DFT results

Calculations on 2H-SiC in P63mc (+2% biaxial strain in the (0001) plane) with EDIP (force field) yield a volume of 10.7 Å³/atom. In the lab, unstrained SiC (P63mc) shows a volume of 10.34 Å³/atom (diffraction). Calculations on Al3N2P in Imm2, No. 44 with PBEsol yield an elastic Debye temperature of 726.8 K. Calculations on Ni2YP2 in I4/mmm, No. 139 with PBEsol yield a lattice constant a of 3.829 Å, a lattice constant c of 9.306 Å, a density of 6.531 g/cm³ and a mean distance to the nearest neighbour of 2.385 Å. As measured, it has a = 3.859, c = 9.332 Å (powder). Calculations on cubic perovskite CsCdBr3 in Pm-3m with PBE yield a computed smallest direct gap of 1.144 eV. In experiments on CsCdBr3 (P63/mmc), the optical gap is 4.1 eV (experimental value quoted from earlier work). With PBEsol, we obtain for NbSiAs in P4/nmm (+2% biaxial strain in the (001) plane) a strain normal to the (001) plane of -1.053 %. With r²SCAN, we obtain for CsO3Cl in R3m, No. 160 a volume of 19.4 Å³/atom. As measured, it has a volume of 19.67 Å³/atom (298 K, diffraction). With GFN1-xTB (tight binding), we obtain for fluorite-type CoSi2 in Fm-3m (at 15 GPa) a lowest optical phonon at the zone centre (negative if imaginary) of 381.5 cm⁻¹. With LDA, we obtain for zinc-blende CdTe in F-43m (+1% biaxial strain in the (001) plane) (remark: without LO-TO splitting) a top optical phonon of 147 cm-1. Experiment gives unstrained CdTe (F-43m) a highest zone-centre phonon of 141 cm⁻¹ (Raman scattering).